Computed values

Q: What does PET-OMat-S (machine-learned potential) give for ZrTaSiGe (Pmm2) (remark: without LO-TO splitting)?
A: The highest Γ-point phonon frequency is 345 cm^-1.

Q: What does PET-OMat-S (machine-learned potential) give for NiPd2Co (P2/m) (remark: without LO-TO splitting)?
A: The highest Γ-point phonon frequency is 259 cm^-1.

Q: What does DFT-PBEsol give for MgCaC2O6 (R-3) (in the unit cell of CaCdC2O6) (remark: without LO-TO splitting)?
A: The highest Γ-point phonon frequency is 1387 cm^-1.
In the lab, unstrained MgCaC2O6 (R-3) shows a highest zone-centre phonon of 1441 cm⁻¹ (295 K, Raman).

Q: What does MACE-MPA-0 (machine-learned potential) give for GaAlSb2 (P3m1) (+2% biaxial strain in the (11-20) plane, other dimensions held) (remark: without LO-TO splitting)?
A: The highest Γ-point phonon frequency is 263 cm^-1.

Task: estimate the DFT-PBE result for hcp Pd (remark: without LO-TO splitting).
Answer: highest Γ-point phonon frequency 206 cm^-1

Task: estimate the DFT (LDA) result for ordered In0.5Ga0.5Sb (P3m1) ((0001)-plane biaxial strain: -2%) (remark: without LO-TO splitting).
Answer: highest Γ-point phonon frequency 217 cm^-1

Task: estimate the MACE-MPA-0 (machine-learned potential) result for Hg6PbSe7 (R3m) (remark: without LO-TO splitting).
Answer: highest Γ-point phonon frequency 153 cm^-1

Q: What does MACE-MPA-0 (machine-learned potential) give for ordered In0.5Ga0.375Al0.125N (P-4) (remark: without LO-TO splitting)?
A: The highest Γ-point phonon frequency is 679 cm^-1.

Task: estimate the DFT-PBEsol result for ordered AlP0.5As0.5 (R3m) ((0001)-plane biaxial strain: +3.6%) (remark: without LO-TO splitting).
Answer: highest Γ-point phonon frequency 407 cm^-1

Q: What does PET-MAD-S 1.6 (machine-learned potential) give for Cu3MgS3Se (Pm) (remark: without LO-TO splitting)?
A: The highest Γ-point phonon frequency is 370 cm^-1.

Q: What does PET-OMAD-S (machine-learned potential) give for Pt2ZrLi (Fm-3m) (at a pressure of 2 GPa) (remark: without LO-TO splitting)?
A: The highest Γ-point phonon frequency is 383 cm^-1.

Q: What does DFT-PBEsol give for PbLi3 (Fm-3m) (in the unit cell of Li3Ge) (remark: without LO-TO splitting)?
A: The highest Γ-point phonon frequency is 434 cm^-1.

Task: estimate the SevenNet-l3i5 (machine-learned potential) result for AlRu2Mo (Fm-3m) (remark: without LO-TO splitting).
Answer: highest Γ-point phonon frequency 285 cm^-1

Task: estimate the PET-OMat-S (machine-learned potential) result for ordered InSb0.75P0.25 (P-43m) (remark: without LO-TO splitting).
Answer: highest Γ-point phonon frequency 258 cm^-1

Q: What does PET-OMat-S (machine-learned potential) give for ordered Cd0.5Hg0.5S0.5Te0.5 (P3m1) (+2% biaxial strain in (0001), no Poisson relaxation) (remark: without LO-TO splitting)?
A: The highest Γ-point phonon frequency is 230 cm^-1.

Q: What does PET-OMAD-S (machine-learned potential) give for rock salt AlAs (Fm-3m) (remark: without LO-TO splitting)?
A: The highest Γ-point phonon frequency is 181 cm^-1.
In experiments on AlAs (zinc blende, F-43m), the highest zone-centre phonon is 363 cm⁻¹ (Raman).